Computed values

HSE06 predicts that tetragonal NbO in P4/nmm, No. 129 has a computed band gap Eg of 0.0 eV. Experiment gives NbO (Pm-3m) a band gap of 0 eV (a metal, no gap).
r2SCAN predicts that tetragonal Zn₂Au₂Sr in P4/nmm, No. 129 (in the unit cell of SrAu₂Al₂) has a density of states N(E) averaged over approximately EF ± 0.2 eV of 0.421 states/eV per atom.
HSE12s gives rhombohedral Sc₃YO₆ in R3̄, No. 148 (remark: doubtful) a directionally averaged hole effective mass (harmonic mean) of 2.139 m_0.
TPSS predicts that monoclinic Rb₂AsGeH in P2₁/m, No. 11 has a directionally averaged hole effective mass (harmonic mean) of 0.422 m_0.
PBEsol gives tetragonal V₅S₄ in I4/m, No. 87 (uniaxial strain ε = +0.5% along [001]) a density of states N(E) averaged over approximately EF ± 0.2 eV of 0.629 states/eV per atom, an E(ε) − E(0) of 0.234 meV atom⁻¹ and a uniaxial tensile stress (negative in compression) of 1.204 GPa.
r2SCAN+D3(BJ) gives monoclinic C₄H₉NO₄Se in Pc, No. 7 (at a pressure of 4.5 GPa) an atomic volume of 8 Å^3/atom.
Stillinger-Weber (force field) gives rhombohedral Cd₇S₂Se₂Te₃ in R3m, No. 160 a bulk modulus of 49 GPa.
PBEsol+SOC predicts that tetragonal Ni₅VAs in P4/mmm, No. 123 has a magnetic moment of 0.1 μB/atom.
PBEsol predicts that Au3AgIn3Sb2 in I-4m2 (remark: without LO-TO splitting) has a highest phonon wavenumber at q = 0 (without LO–TO splitting) of 153 1/cm.
PET-MAD-S 1.6+D3(BJ) (machine-learned potential) predicts that orthorhombic SiCl₂F₃I in Cmce, No. 64 (at a pressure of 0.5 GPa) has an atomic volume of 22 Å^3/atom.
optB88-vdW predicts that triclinic C₁₃H₁₆Ru in P1̄, No. 2 (at a pressure of 2 GPa) has a computed band gap Eg of 3.0 eV.
HSE06 predicts that alpha-AuTi (biaxial ε∥ = +3%, (110) plane) has a computed band gap Eg of 0.0 eV.
LDA gives rhombohedral Pd₃Rh₂ in R3̄m, No. 166 (at a pressure of 2 GPa) a computed band gap Eg of 0.0 eV.
PBEsol gives monoclinic AlPd₃WMo₂Ge₂ in Pm, No. 6 a density of states N(E) averaged over approximately EF ± 0.2 eV of 0.779 states/eV per atom.
LDA predicts that tetragonal Sn₂Cu₂Y in P4/nmm, No. 129 (biaxial ε∥ = -1%, (001) plane) has a density of states N(E) averaged over approximately EF ± 0.2 eV of 0.341 states/eV per atom.
PBEsol+SOC predicts that Eu4Sb2O in I4/mmm (+2.4% biaxial strain in the (001) plane) has a magnetic moment of 4.0 μB/atom.